DFT results

Calculations on AuBe2 (space group Fd-3m) with r2SCAN meta-GGA yield a volume of 10.9 Å³ per atom.
Calculations on ThTiCo2Ge4 (space group Immm) with r2SCAN meta-GGA yield a calculated band gap of 0.00 eV.
With HSE06 hybrid DFT, we obtain for BaCuTeF (space group P4/nmm) a calculated least direct gap of 1.94 eV. In the lab, BaCuTeF (P4/nmm) shows a band gap of 2.3 eV (298 K, bulk sample).
Calculations on NdAgTi2O6 (space group R32) with r2SCAN meta-GGA yield a density of 6.41 g/cm³ and an energy above competing phases of 57 meV/atom.
Calculations on ZrSnN2 (space group R3m) with HSE06 hybrid DFT yield a calculated least direct gap of 2.50 eV.
With HSE06 hybrid DFT, we obtain for LaSbO4 (space group Cmc2_1) a calculated band gap of 4.10 eV.
Calculations on Ca6La6O3(BO3)8 (space group P-62m) with r2SCAN meta-GGA yield an electronic permittivity by r2SCAN of 3.46.
Calculations on GaTeF (space group Cmce) with r²SCAN+rVV10 yield a density of 4.53 g/cm³ and a cohesive energy of 3.53 eV/atom.
With r²SCAN+rVV10, we obtain for ScSCl (space group Pmmn) an energy above competing phases of -2 meV/atom.
Calculations on ZrSnTe4 (space group Cmc21) with HSE06 hybrid DFT yield a calculated least direct gap of 0.70 eV.
Calculations on Zn2SeBr2 (space group P-4m2) with DD-RSH-CAM with spin-orbit coupling yield a calculated band gap of 4.28 eV.
Calculations on Sc2SnC MAX phase with GGA-PBEsol yield a resistivity at 300 K of 26.0 μΩ cm.
With r2SCAN meta-GGA, we obtain for ordered K0.5Li1.5Au (space group P4/nmm) a volume of 26.3 Å³ per atom.
With r²SCAN+rVV10, we obtain for Mn2PbAs2 (space group P-3m1) a largest atomic moment of 4.02 μB, a magnetisation of 0.00 T and a lead of parallel spins over the best other order of -296 meV per magnetic atom.
With GGA-PBEsol, we obtain for ZrOsP (space group P-62m) a rise of pressure for each kelvin at fixed volume and 300 K by PBEsol of 6.68 MPa/K and an absolute value of the change of pressure for each kelvin at fixed volume and 300 K by PBEsol of 6.68 MPa/K.
With r2SCAN meta-GGA, we obtain for SrBi2Te4 (space group R-3m) a density of 6.52 g/cm³, an energy above competing phases of 38 meV/atom and a cohesive energy of 2.94 eV/atom.
With r2SCAN meta-GGA, we obtain for LiCuSe (space group P4/nmm) a density of 4.99 g/cm³ and a cohesive energy of 3.38 eV/atom.
With GGA-PBE, we obtain for InS (space group Pnnm) a volume of 26.1 Å³ per atom. Experiment gives it a volume of 23.29 Å³/atom (diffraction).
With r²SCAN with independent particles and G0W0's gap, at 589 nm, we obtain for Na16PdO7 (space group Fm-3m) (gap: G0W0, wavelength: 589, thickness: 500) a refractive index at 589 nm, if that lies below the direct gap of 2.11 and a birefringence at 589 nm, if that lies below the direct gap of 0.000.
Calculations on Lu2Se2ClF (space group P2_1/m) with r²SCAN+D4 yield a calculated least direct gap of 2.97 eV.
With r²SCAN+rVV10, we obtain for In3NbS2 (space group P-6m2) a width of the hyperbolic range of photon energy of 0.22 eV, a chroma C* of 5, a lightness L* of 84, a redness a* of 3, a yellowness b* of 4 and a least plasma energy over polarisations of 1.01 eV.
Calculations on PdInPb (space group F-43m) with r2SCAN meta-GGA yield an energy of formation of -0.34 eV per atom.
With the Bethe-Salpeter equation (on r²SCAN's bands), we obtain for CsClO3 (space group R3m) (gap: HSE06) a binding energy of the lowest singlet exciton by the Bethe-Salpeter equation of 2.770 eV, a separation of the lowest singlet from the first that isn't dark of 0.000 meV and a height of the lowest singlet exciton above the lowest triplet of 1048.6 meV.
With r²SCAN+rVV10, averaged at 300 K, we obtain for LiGeBr3 (space group Pnma) a mean hole mass of 2.18 mₑ.